DFT results

crystal	symmetry	case	functional	result	lab value
ScGaO<sub>3</sub>	R32	-	r²SCAN	ρ<sub>calc</sub> 5.023 g/cc; average nearest-neighbor distance ⟨d<sub>NN</sub>⟩ 2.000 Å; unit-cell parameter a 5.165 Å; c 13.96 Å; mean bond length between the Ga site and its 6 nearest neighbours 2.027 Å	-
ordered Hg<sub>0.25</sub>Mg<sub>0.75</sub>S<sub>0.75</sub>Se<sub>0.25</sub>	P3m1	-	PBE	ρ<sub>calc</sub> 3.745 g/cc; average nearest-neighbor distance ⟨d<sub>NN</sub>⟩ 2.506 Å; unit-cell parameter a 4.132 Å; c 13.46 Å; mean bond length between the Mg site and its 4 nearest neighbours 2.499 Å	-
Pb<sub>5</sub>Hg<sub>3</sub>S<sub>4</sub>Se<sub>4</sub>	R3m	-	PBE	ρ<sub>calc</sub> 6.309 g/cc; average nearest-neighbor distance ⟨d<sub>NN</sub>⟩ 2.770 Å; unit-cell parameter a 4.370 Å; c 99.41 Å; mean bond length between the Pb site and its 4 nearest neighbours 2.932 Å	-
beta′-ZnAg	Pm-3m	-	PBE	ρ<sub>calc</sub> 8.914 g/cc; average nearest-neighbor distance ⟨d<sub>NN</sub>⟩ 2.757 Å; unit-cell parameter a 3.184 Å; mean bond length between the Zn site and its 8 nearest neighbours 2.757 Å	a = 3.162 Å (CsCl type (B2))
TiNbAl<sub>6</sub>	C2/m	-	r²SCAN	ρ<sub>calc</sub> 4.008 g/cc; average nearest-neighbor distance ⟨d<sub>NN</sub>⟩ 2.699 Å; unit-cell parameter a 9.398 Å; lattice parameter b 3.822 Å; c 7.649 Å; lattice angle β of the conventional cell 114.1 deg	-
wurtzite ZnSe	P6<sub>3</sub>mc	-	PBEsol	ρ<sub>calc</sub> 5.336 g/cc; average nearest-neighbor distance ⟨d<sub>NN</sub>⟩ 2.442 Å; unit-cell parameter a 3.982 Å; c 6.543 Å; mean bond length between the Se site and its 4 nearest neighbours 2.444 Å	density = 5.266 g/cm³ (wurtzite), a = 4.003, c = 6.54 Å (wurtzite)
MoCoSi	F-43m	-	PBEsol	ρ<sub>calc</sub> 7.339 g/cc; average nearest-neighbor distance ⟨d<sub>NN</sub>⟩ 2.378 Å; unit-cell parameter a 5.491 Å; mean bond length between the Mo site and its 4 nearest neighbours 2.378 Å	-
AlB<sub>2</sub>P<sub>3</sub>	P3m1	-	PBE+D3(BJ)	ρ<sub>calc</sub> 2.567 g/cc; average nearest-neighbor distance ⟨d<sub>NN</sub>⟩ 2.012 Å; unit-cell parameter a 3.206 Å; c 20.57 Å; mean bond length between the P site and its 3 nearest neighbours 2.025 Å	-
AgScSSe	Cc	-	PBEsol	ρ<sub>calc</sub> 4.410 g/cc; average nearest-neighbor distance ⟨d<sub>NN</sub>⟩ 2.479 Å; unit-cell parameter a 8.170 Å; lattice parameter b 8.180 Å; c 7.202 Å; lattice angle β of the conventional cell 124.3 deg	-
BiGaN<sub>2</sub>	R-3m	-	PBEsol	ρ<sub>calc</sub> 9.867 g/cc; average nearest-neighbor distance ⟨d<sub>NN</sub>⟩ 2.276 Å; unit-cell parameter a 3.293 Å; c 16.49 Å; mean bond length between the Bi site and its 6 nearest neighbours 2.518 Å	-
3R-NbS2	R3m	-	PBE+D3(BJ)	ρ<sub>calc</sub> 4.678 g/cc; average nearest-neighbor distance ⟨d<sub>NN</sub>⟩ 2.467 Å; unit-cell parameter a 3.304 Å; c 17.69 Å; mean bond length between the Nb site and its 6 nearest neighbours 2.468 Å	density = 4.4 g/cm³ (rhombohedral, 298 K), a = 3.335, c = 17.86 Å (rhombohedral layered (3R type), ceramic, powder XRD)
ordered TiS<sub>1.5</sub>Se<sub>0.5</sub>	P3m1	-	PBE+D3(BJ)	ρ<sub>calc</sub> 3.934 g/cc; average nearest-neighbor distance ⟨d<sub>NN</sub>⟩ 2.430 Å; unit-cell parameter a 3.387 Å; c 11.51 Å; mean bond length between the Ti site and its 6 nearest neighbours 2.445 Å	-
Ag<sub>4</sub>In<sub>7</sub>Sb	R3m	-	PBE	ρ<sub>calc</sub> 7.333 g/cc; average nearest-neighbor distance ⟨d<sub>NN</sub>⟩ 2.907 Å; unit-cell parameter a 4.768 Å; c 46.81 Å; mean bond length between the Ag site and its 8 nearest neighbours 2.922 Å	-
Fe<sub>2</sub>Ni	Cmcm	-	PBE	ρ<sub>calc</sub> 8.219 g/cc; average nearest-neighbor distance ⟨d<sub>NN</sub>⟩ 2.485 Å; unit-cell parameter a 3.575 Å; lattice parameter b 11.13 Å; c 3.460 Å	-
Ru2Ni	P-3m1	-	r²SCAN	ρ<sub>calc</sub> 11.31 g/cc; average nearest-neighbor distance ⟨d<sub>NN</sub>⟩ 2.602 Å; unit-cell parameter a 2.644 Å; c 6.328 Å; mean bond length between the Ru site and its 12 nearest neighbours 2.624 Å	-
PbSi2N4	I-42d	-	PBE	ρ<sub>calc</sub> 6.289 g/cc; average nearest-neighbor distance ⟨d<sub>NN</sub>⟩ 1.813 Å; unit-cell parameter a 6.915 Å; c 7.053 Å; mean bond length between the Pb site and its 4 nearest neighbours 2.160 Å	-
ordered YSc<sub>0.5</sub>In<sub>0.5</sub>N<sub>2</sub>	I4/mmm	-	PBE	ρ<sub>calc</sub> 5.997 g/cc; average nearest-neighbor distance ⟨d<sub>NN</sub>⟩ 2.331 Å; unit-cell parameter a 4.768 Å; c 9.589 Å; mean bond length between the In site and its 6 nearest neighbours 2.441 Å	-
MgCo<sub>6</sub>P<sub>4</sub>	P-6m2	-	PBEsol	ρ<sub>calc</sub> 6.880 g/cc; average nearest-neighbor distance ⟨d<sub>NN</sub>⟩ 2.252 Å; unit-cell parameter a 6.484 Å; c 3.327 Å; d<sub>avg</sub> (Co site to first-shell neighbours) 2.248 Å	a = 6.609, c = 3.38 Å (X-ray diffraction)
ordered ZnSe<sub>0.4</sub>Te<sub>0.6</sub>	R3m	-	PBEsol	ρ<sub>calc</sub> 5.605 g/cc; average nearest-neighbor distance ⟨d<sub>NN</sub>⟩ 2.515 Å; unit-cell parameter a 4.176 Å; c 51.07 Å; mean bond length between the Zn site and its 4 nearest neighbours 2.557 Å	-
ZnPbPAs	R3m	-	PBE	ρ<sub>calc</sub> 5.995 g/cc; average nearest-neighbor distance ⟨d<sub>NN</sub>⟩ 2.514 Å; unit-cell parameter a 4.212 Å; c 20.47 Å; mean bond length between the Pb site and its 4 nearest neighbours 2.706 Å	-
cubic InFe<sub>2</sub>Tm	No. 225	-	PBEsol	ρ<sub>calc</sub> 10.08 g/cc; average nearest-neighbor distance ⟨d<sub>NN</sub>⟩ 2.766 Å; unit-cell parameter a 6.387 Å; mean bond length between the Fe site and its 8 nearest neighbours 2.766 Å	-
PbGe3	P63mc	-	PBE	ρ<sub>calc</sub> 6.204 g/cc; average nearest-neighbor distance ⟨d<sub>NN</sub>⟩ 2.564 Å; unit-cell parameter a 4.294 Å; c 14.25 Å; mean bond length between the Pb site and its 4 nearest neighbours 2.730 Å	-
CuZnAlP<sub>2</sub>	Pmmm	-	PBE	ρ<sub>calc</sub> 3.982 g/cc; average nearest-neighbor distance ⟨d<sub>NN</sub>⟩ 2.449 Å; unit-cell parameter a 3.562 Å; lattice parameter b 3.807 Å; c 6.700 Å; mean bond length between the P site and its 6 nearest neighbours 2.468 Å	-
GeSSe	C2	C2 site ordering	PBEsol	ρ<sub>calc</sub> 4.047 g/cc; average nearest-neighbor distance ⟨d<sub>NN</sub>⟩ 2.294 Å; unit-cell parameter a 8.073 Å; lattice parameter b 9.267 Å; c 8.057 Å; lattice angle β of the conventional cell 90.05 deg	GeSSe (α): density = 4 g/cm³